compound & symmetry & case & method & remark & result & lab value \\
\hline
orthorhombic In4N3As & Pmm2, No. 25 & - & PBEsol & - & enthalpy of formation 0.05 eV per atom & - \\
orthorhombic SnS & Pnma, No. 62 & +1% uniaxial strain along [001] & PBEsol & - & length of lattice vector a 11.09 angstrom; b 3.972 angstrom; c 4.269 angstrom; density 5.326 g/cc; mean nearest-neighbour distance 2.633 angstrom; d_min(Sn–first shell) 2.633 angstrom & SnS (Pnma): a = 11.19, b = 3.98, c = 4.33 Å (295 K, synchrotron powder XRD, on the paper's own axes); unstrained SnS (orthorhombic, Pnma): density = 5.22 g/cm³ (298 K) \\
rhombohedral PdNi & R-3m, No. 166 & +0.75% biaxial strain in the (0001) plane & PBEsol & - & electronic density of states near the Fermi level (within about 0.2 eV) 1.597 states/eV per atom; average vF 2.904 10⁵ m/s; degree of spin polarisation around EF -76.28 %; largest local spin magnetic moment μ_spin 0.786 μB; strain energy per atom 1.528 meV per atom; average in-plane stress (tensile positive) 2.733 GPa & - \\
triclinic Zr2Br5Cl3 & P1, No. 1 & -2.4% biaxial strain in the (010) plane & PBE+D3(BJ) & - & effective mass of electrons 2.83 m_0 & - \\
tetragonal YBi2O4Cl & P4/mmm, No. 123 & +2.25% uniaxial strain along [001] & LDA & - & effective mass of electrons 0.27 m_0 & - \\
YFeO3 & R-3c & - & PBEsol & - & net magnetization 0.54 μ_B/atom & - \\
monoclinic Na6ZnSn2 & C2/m, No. 12 & +3.6% biaxial strain in the (010) plane, other dimensions held & PBEsol & - & mean nearest-neighbour distance 3.022 angstrom; d_min(Zn–first shell) 2.593 angstrom; maximum first-shell Zn–neighbour separation r_max 2.593 angstrom & - \\
tetragonal GdCu8P4 & I4/m, No. 87 & - & PBE+U & - & length of lattice vector a 9.902 angstrom; c 3.828 angstrom & - \\
In3GaSe4 & P3m1 & +1% uniaxial strain along [0001], other dimensions held & PBE+D3(BJ) & - & effective mass of electrons 0.08 m_0 & - \\
tetragonal LaNi2Si2 & I4/mmm, No. 139 & - & PBEsol & - & average volume per atom 15.9 Å³/atom & - \\
rhombohedral InScZnO4 & R3m, No. 160 & - & TPSS & - & calculated smallest direct gap 2.047 eV & - \\
La3NbO7 & Cmcm & - & AM05 & doubtful: it includes the strain energy of another functional's geometry & enthalpy of formation -3.26 eV per atom & - \\
hexagonal RePt9 & P-6m2, No. 187 & - & LDA & - & average volume per atom 14.7 Å³/atom & - \\
BSb & - & sheet, +3.6% biaxial strain in its plane & HSE06 & - & calculated smallest direct gap 0.688 eV & - \\
cubic SrI2 & Fm-3m, No. 225 & +1.5% biaxial strain in the (001) plane & r2SCAN & - & average volume per atom 44.5 Å³/atom & unstrained SrI2 (Pbca): volume = 41.45 Å³/atom (diffraction) \\
tetragonal HfO2 & P42/nmc, No. 137 & -1% uniaxial strain along [001] & HSE06@PBE & - & calculated smallest direct gap 6.546 eV & unstrained HfO2 (monoclinic, P21/c): smallest direct gap = 5.61 eV (powder, 300 K, diffuse reflectance) \\
cubic LiNi2Sn & Fm-3m, No. 225 & +2% biaxial strain in the (110) plane & PET-OMAD-S (machine-learned potential) & - & average volume per atom 13.2 Å³/atom & unstrained LiNi2Sn (Fm-3m): volume = 13.25 Å³/atom (diffraction) \\
V2CO2 & - & sheet & RPBE & - & calculated bandgap 0.00 eV & - \\
tetragonal TiTaC2 & P4/mmm, No. 123 & - & PBE & - & enthalpy of formation -0.87 eV per atom & - \\
2H-GaSb & - & +1.2% biaxial strain in the (0001) plane & PBEsol & - & strain energy per atom 2.657 meV per atom; average in-plane stress (tensile positive) 1.310 GPa & - \\
monoclinic Ga8P7Sb & Cm, No. 8 & +3% uniaxial strain along [010] & HSE06@PBE & - & calculated smallest direct gap 0.976 eV & - \\
trigonal CaMg2As2 & P-3m1, No. 164 & - & GW (G0W0@PBE) & - & calculated smallest direct gap 2.331 eV & - \\
Ge5Sn & P2/m & +2.4% biaxial strain in the (001) plane & GFN1-xTB (tight binding) & - & average volume per atom 26.2 Å³/atom & - \\
α-MnTe & P63/mmc & - & revPBE & - & net magnetization 0.00 μ_B/atom & - \\
hexagonal Zr6FeTe2 & P-62m, No. 189 & - & r2SCAN & - & length of lattice vector a 7.810 angstrom; c 3.606 angstrom; density 7.484 g/cc; mean nearest-neighbour distance 2.808 angstrom; d_min(Zr–first shell) 2.591 angstrom; maximum first-shell Zr–neighbour separation r_max 3.606 angstrom & a = 7.752, c = 3.626 Å (single crystal, single-crystal diffraction) \\
orthorhombic Mo3ReSe8 & Pmm2, No. 25 & - & LDA & doubtful: it includes the strain energy of another functional's geometry & enthalpy of formation -0.58 eV per atom & - \\
anti-NiAs-type NbN & - & +3% uniaxial strain along [0001], other dimensions held & PBE & - & minimum optical phonon frequency ω_min at the Γ point (imaginary modes negative) 159.7 1/cm & - \\
monoclinic WTi3O8 & C2/m, No. 12 & +1% biaxial strain in the (001) plane & PBEsol & doubtful: the run may have ended in a false, metastable or unconverged electronic or spin state & net magnetization 0.06 μ_B/atom & - \\
monoclinic Nb2Ta3C5 & C2/m, No. 12 & - & r2SCAN & - & average volume per atom 11.2 Å³/atom & - \\
hexagonal TiMoCS & P-6m2, No. 187 & - & MACE-MPA-0 (machine-learned potential) & - & average volume per atom 12.5 Å³/atom & - \\
rhombohedral Zn2HfSnO6 & R3, No. 146 & - & PBEsol & - & effective mass of electrons 0.29 m_0 & - \\
hexagonal BaFe2Al9 & P6/mmm, No. 191 & -1.5% biaxial strain in the (0001) plane & MS2 & doubtful & electronic density of states near the Fermi level (within about 0.4 eV) 0.513 states/eV per atom & - \\